Simulation summary

- hexagonal CaCuP (11-20) surface in P63/mmc, film thickness 4.0 Å: DFT (PBEsol) ionisation energy 3.84 eV
- cubic cadmium telluride: PET-MAD-S 1.6+D3(BJ) (machine-learned potential) longitudinal wave velocity of the polycrystalline aggregate 3.059 km/s, transverse sound velocity v_t of the polycrystalline aggregate 1.359 km/s, θ_D from elastic constants 140.3 K [experiment: longitudinal speed of sound = 3.35 km/s (zincblende), transverse speed of sound = 1.7 km/s (zincblende, 300 K), Debye temperature = 160.8 K (from elastic constants, limit T to 0 K)]
- InGaSb2 in P3m1, Ti substituting for In, 1 in 9: DFT (PBEsol) (remark: doubtful: the moment doesn't fit the electron count, so bands are partly filled on this k-mesh) total spin magnetic moment of the cell 0.737 μB, highest spin magnetic moment among all atomic sites 0.747 μB
- RbGdSe2 in R-3m: DFT (PBEsol) mean atomic volume 30.3 Å³ per atom [experiment: volume = 30.84 Å³/atom (153 K, diffraction)]
- ScSbSeTe2 in R3m, sheet, 1 layer: LDA (VWN) theoretical band-gap energy 0.95 eV
- Heusler MnNi2Sb (110) surface in Fm-3m, film thickness 6.3 Å: MACE-MPA-0 (machine-learned potential) surface energy 0.89 J m⁻²
- TaNi3 in Pmmn, (100) surface, 8.5 Å film: DFT (PBE) surface energy 2.24 J m⁻²
- Al3InAs4 in P-43m: DFT (PBE) bulk modulus 62 GPa
- rhombohedral CaHgF2I2 (11-20) surface in R-3m, film thickness 7.8 Å: DFT (PBEsol) theoretical smallest direct gap 2.395 eV
- tetragonal MgCr2O4 (magnesium chromite) in I41/amd, neutral H interstitial, 28-atom supercell: DFT (PBE) total spin magnetic moment of the cell 1 μB, highest spin magnetic moment among all atomic sites 3.635 μB
- WSeTe in R3m, sheet, 2 layers: MACE-MPA-0+D3(BJ) (machine-learned potential) cleavage energy E_cl 0.68 J m⁻²
- orthorhombic Si2CN4 (100) surface in Aea2, film thickness 11.0 Å: DFT-LDA ionisation energy 6.83 eV
- tetragonal thallium indium ditelluride: r2SCAN meta-GGA ρ 6.989 g/cm3, mean nearest-neighbor separation 3.035 Å, a 8.659 Å, unit-cell parameter c 7.281 Å, In–neighbour distance averaged over the 4 closest atoms 2.833 Å [experiment: a = 8.494 Å]
- rhombohedral NaSbTe2 in R-3m, neutral vacant Sb site, 28-atom supercell, referenced to the pure elements: PET-OMat-S+D3(BJ) (machine-learned potential) formation enthalpy 2.43 eV
- sulvanite-type copper tantalum sulfide, As on the S site, substitution level 1/16: PET-OMat-S (machine-learned potential) substitution energy E_sub 1.79 eV
- orthorhombic CaGa in Cmcm: DFT (PBEsol) a 3.946 Å, b 11.47 Å, unit-cell parameter c 4.383 Å, ρ 3.676 g/cm3, mean nearest-neighbor separation 2.886 Å, shortest interatomic distance 2.684 Å [experiment: a = 4.193, b = 11.447, c = 4.385 Å (diffraction, on the paper's own axes)]
- trigonal ordered Si0.5Ge0.5C in P31m: DFT (PBEsol) enthalpy of formation 0.28 eV/atom
- orthorhombic CoNi2Si6 (100) surface in Immm, film thickness 3.8 Å: DFT-LDA (remark: doubtful: it includes the strain energy of another functional's geometry) surface energy 1.82 J m⁻²
- chalcopyrite copper indium diselenide (110) surface, film thickness 4.1 Å: DFT-LDA ionisation energy 5.62 eV [experiment: CuInSe2 (I-42d): ionisation energy = 5.65 eV (single crystal, (011) face, photoelectron spectroscopy)]
- monoclinic ordered Ga0.4Al0.6As0.4Sb0.6 (010) surface in Cm, film thickness 4.3 Å: PW91 (remark: doubtful: it includes the strain energy of another functional's geometry) surface energy 0.47 J m⁻²
- hcp aluminum (10-10) surface in P63/mmc, film thickness 4.9 Å: MS2 (remark: doubtful: it includes the strain energy of another functional's geometry) surface energy 0.86 J m⁻² [experiment: Al (Fm-3m): mean surface energy = 0.98 J/m² (solid-vapor surface)]
- tetragonal ordered K0.8Na0.2Cl (001) surface in I4/m, film thickness 12.3 Å: DFT (PBEsol) surface energy 0.13 J m⁻²
- HfNbCN in R3m, neutral B interstitial, 28-atom cell: DFT (PBE) near-Fermi-level density of states (DOS, window half-width ≈ 0.4 eV) 0.317 states/eV per atom
- rhombohedral ordered Cd0.5Zn0.5Se0.5Te0.5 (11-20) surface in R3m, film thickness 19.7 Å: revPBE+D3 (remark: doubtful: it includes the strain energy of another functional's geometry) surface energy 0.49 J m⁻²